* DyMg3 in P63/mmc, #194: GGA-PBE average volume per atom 25 Å³/atom; vs experiment: DyMg3 (Fm-3m): volume = 23.99 Å³/atom (diffraction)
* Fe7O12 in Im-3, #204: r²SCAN (remark: the magnetic order is undecided) magnetic moment 0.0 μ_B/atom
* NaLiCuSb in F-43m, #216: r²SCAN average volume per atom 18 Å³/atom
* BaAgScTe3 in Cmcm, #63: HSEsol magnetic moment 0.0 μ_B/atom
* Si2H3O(OH)Cl2 in P1, #1: r²SCAN+rVV10 magnetic moment 0.0 μ_B/atom
* Mg2PtBr2 in P-3m1, #164: r²SCAN+rVV10 enthalpy of formation -1.0 eV/atom
* Fr2CdSnTe4 in I-42m: r²SCAN+rVV10 enthalpy of formation -0.8 eV/atom
* MgCd(CO3)2 in P-31c, #163: r²SCAN average volume per atom 10 Å³/atom; vs experiment: MgCd(CO3)2 (R-3): volume = 10.30 Å³/atom (diffraction)
* GaIrI6 in F222: r²SCAN+D4 enthalpy of formation -0.3 eV/atom
* LiAl(CO3)2 in P-31c: r²SCAN mass per unit volume 2.88 g/cc, cohesive energy (E_coh) 5.83 eV/atom
* thallium tin triiodide in Cmcm, #63: r²SCAN average volume per atom 41 Å³/atom
* NaLaZn2Sn2 in P63/mmc: r²SCAN magnetic moment 0.0 μ_B/atom
* antiperovskite Mn3AgN in Pm-3m: r²SCAN maximum magnetic moment on an individual atom 3.30 μB, spontaneous magnetization 1.96 T, magnitude of the spin polarisation of the Fermi-level density of states 19 %, energy of the lowest non-ferromagnetic order relative to the ferromagnetic state 12.1 meV per magnetic atom; vs experiment: ordered moment = 3.1 μB (powder, for Mn, 4.2 K, neutron diffraction)
* LaAcUO6 in P3m1, #156: r²SCAN calculated Eg (direct) 1.86 eV
* TlAgHgTe2 in Cmc21, #36: an optimally tuned hybrid (PBE-based) tuned amount of Fock exchange in the short range 23.8 %, spread Ω of the Wannier function used in the optimal tuning 4.16 Å²
* Ti4TaNb2Hg in I4/mmm: r²SCAN mass per unit volume 9.03 g/cc, formation energy with respect to competing phases 122 meV atom⁻¹, cohesive energy (E_coh) 4.95 eV/atom, total density of states (TDOS) at EF 1.30 per eV per atom
* K4Ac7Cl25 in Pm, #6: HSEsol calculated Eg (direct) 6.03 eV, bandgap calculated with spin–orbit coupling (SOC) 5.93 eV, mass per unit volume 4.22 g/cc, formation energy with respect to competing phases 18 meV atom⁻¹
* LaPdAuInSn in P4/nmm, #129: r²SCAN magnetic moment 0.0 μ_B/atom
* Mg2Pt3Al in P4/mmm, #123: r²SCAN mass per unit volume 12.09 g/cc, cohesive energy (E_coh) 5.00 eV/atom, total density of states (TDOS) at EF 0.27 per eV per atom
* Cs4NaInTe4 in I222, #23: GGA-PBE magnetic moment 0.0 μ_B/atom
* FeGeO3 in P1: r²SCAN+U calculated Eg (direct) 2.16 eV
* SrMnCl4 in P21/c: r²SCAN+U enthalpy of formation -2.2 eV/atom
* Cs2FeO(PO4) in Ama2, #40: r²SCAN+U maximum magnetic moment on an individual atom 3.68 μB, spontaneous magnetization 0.00 T, energy of the lowest non-ferromagnetic order relative to the ferromagnetic state -219 meV per magnetic atom
* yttrium titanium oxysulfide in I4/mmm, #139: r²SCAN+rVV10 enthalpy of formation -3.2 eV/atom